According to HSE06 hybrid DFT, trigonal CdAl2SnO6 (P-3m1) (+1% biaxial strain parallel to (0001)) has a calculated E_gap of 0.3 eV.
According to MGGAC, monoclinic YbPt5 (Cm) (remark: 4f levels left out) has a calculated E_gap of 0.0 eV.
According to BEEF-vdW, CaPd4O8 (R-3m) (-3% biaxial strain in the (0001) plane) has a calculated E_gap of 0.0 eV.
At the HSE06 hybrid DFT level, Hf3Fe4In (R-3m) shows a calculated E_gap of 0.0 eV.
According to mBEEF, trigonal SiP2O6F2 (P-3) has a calculated E_gap of 7.4 eV.
According to PBEsol+DMFT, orthorhombic Co4PtNi (Pmm2) has a calculated E_gap of 0.0 eV.
At the DFT (PBEsol) level, rhombohedral RuGaCl6 (R-3) (under biaxial strain of +3% in the (0001) plane, other dimensions fixed) shows a calculated E_gap of 0.0 eV.
At the rMS-RPBEl level, orthorhombic UVC2 (Pnma) (+2.25% strain along the [001] axis, no transverse cell relaxation) shows a calculated E_gap of 0.0 eV.
At the TASK level, L12 TiCo3 (uniaxial strain ε = +1.5% along [111]) (remark: doubtful) shows a calculated E_gap of 0.0 eV.
According to HSE06 hybrid DFT, monoclinic RhCuO3 (C2/m) (same cell size and shape as CoCuO3) has a calculated E_gap of 0.0 eV.
Experimentally, unstrained Ca3SiO (Imma) has a band gap of 0.87 eV (powder, diffuse reflectance). At the HSE06 hybrid DFT level, orthorhombic Ca3SiO (Imma) (-3% biaxial strain parallel to (010)) shows a calculated E_gap of 0.3 eV.
In experiments on SnO2 (P42/mnm), the band gap is 3.6 eV (bulk). According to DD-r²SCANH, rutile SnO2 has a calculated E_gap of 3.9 eV.
According to DFT (PBEsol), rhombohedral Ti2V3Rh (R-3m) has a calculated E_gap of 0.0 eV.
According to LDA+U, orthorhombic Ca2VO4 (Pbam) (ferromagnetically ordered) has a calculated E_gap of 1.4 eV.
At the GAM level, orthorhombic CdZn3Se3Te (Imm2) shows a calculated E_gap of 0.5 eV.
At the HSE06 hybrid DFT level, monoclinic BiCrCl6 (C2) (120° spiral spin structure) shows a calculated E_gap of 3.4 eV.
According to HSE06+D3(BJ), NbSn2S6 (C2/m) (on the lattice of VSn2S6) has a calculated E_gap of 0.0 eV.
At the r²SCAN-L level, rhombohedral MgGe2 (R-3m) shows a calculated E_gap of 0.0 eV.
According to MN12-SX, tetragonal Ba2Y2O4IBr (P4mm) has a calculated E_gap of 3.6 eV.
According to DFT-LDA, Au3AgSn3 (Cm) (+1% biaxial strain in the (100) plane, other dimensions held) has a calculated E_gap of 0.0 eV.
According to MS-B86bl, tetragonal YbMnSb2 (P4/nmm) (parallel (FM) spin order) (remark: 4f levels left out) has a calculated E_gap of 0.0 eV.
At the HISS+SOC level, monoclinic Ag2CuAu9 (C2/m) shows a calculated E_gap of 0.0 eV.
According to SCAN0, In2Ga2AlSb5 (C2221) (+1% biaxial strain in the (001) plane, other dimensions held) has a calculated E_gap of 1.0 eV.
At the SCAN level, monoclinic Rb2TiBr4I2 (C2/m) shows a calculated E_gap of 1.4 eV.